First-principles data

| Crystal | Symmetry | Functional | Volume [A^3/atom] | expt. |
|---|---|---|---|---|
| MoPdPt | Imm2 | DFT (r2SCAN) | 15 | - |
| SrCaAl4 | F-43m | DFT (r2SCAN) | 22 | - |
| NiSb2 | Pnnm | DFT (r2SCAN) | 21 | volume = 19.00 Å³/atom (diffraction) |
| SrTa2S4 | Imm2 | DFT (r2SCAN) | 21 | - |
| SnNbSe2 | P-6m2 | r2SCAN+rVV10 | 23 | - |
| Pb5Bi2O4F8 | I4/mmm | r2SCAN+rVV10 | 17 | - |
| Zr2NbSi | I-4 | DFT (r2SCAN) | 19 | - |
| ThTe | P63/mmc | DFT (r2SCAN) | 31 | ThTe (Pm-3m): volume = 28.27 Å³/atom (diffraction) |
| SbI3 | C2/m | r2SCAN+rVV10 | 42 | SbI3 (R-3): volume = 42.20 Å³/atom (diffraction) |
| TbRhSi3 | I4mm | DFT (r2SCAN) | 17 | - |
| CaTi4N5 | R-3m | DFT (r2SCAN) | 10 | - |
| NaBePO4 | Pc | r2SCAN+rVV10 | 12 | NaBePO4 (P21/c): volume = 10.74 Å³/atom (diffraction) |